Compound	Symmetry	System	Functional	Remark	Result	experiment
trigonal HgCdSe₂	P3m1	+0.75% [1-100] uniaxial strain	Stillinger-Weber (force field)	-	volume 28.0 Å³/atom	-
MoS₂	-	atomically thin sheet, +0.5% in-plane uniaxial strain perpendicular to the shortest lattice vector	DFT-HSE06	-	calculated smallest direct gap 2.127 eV	-
trigonal TaTiS₄	P-3m1	-	rev-vdW-DF2	-	density of states within about 0.2 eV of the Fermi level 0.370 states/eV per atom; shear modulus (Hill average) 34.66 GPa; Young's modulus (Hill average) 83.42 GPa; elastic constant C11 163.3 GPa; elastic constant C12 33.76 GPa; elastic constant C13 11.35 GPa	-
orthorhombic Ag₂IBr	Imm2	-	revTPSS	doubtful: it includes the strain energy of another functional's geometry	formation energy -0.20 eV/atom	-
orthorhombic PtPdSi₂	Pmn2₁	-	DFT-PBE	-	volume 15.2 Å³/atom	-
InN	P63/mmc	-	GFN1-xTB (tight binding)	-	volume 15.2 Å³/atom	InN (P63mc): volume 15.39 Å³/atom (diffraction)
trigonal C₂Ge₅Si₅	P3m1	-	DFT-PBE	-	calculated band gap 0.00 eV	-
Pt3S3Te2Se	-	sheet, -1% biaxial strain in its plane	DFT-HSE06	-	calculated band gap 1.74 eV	-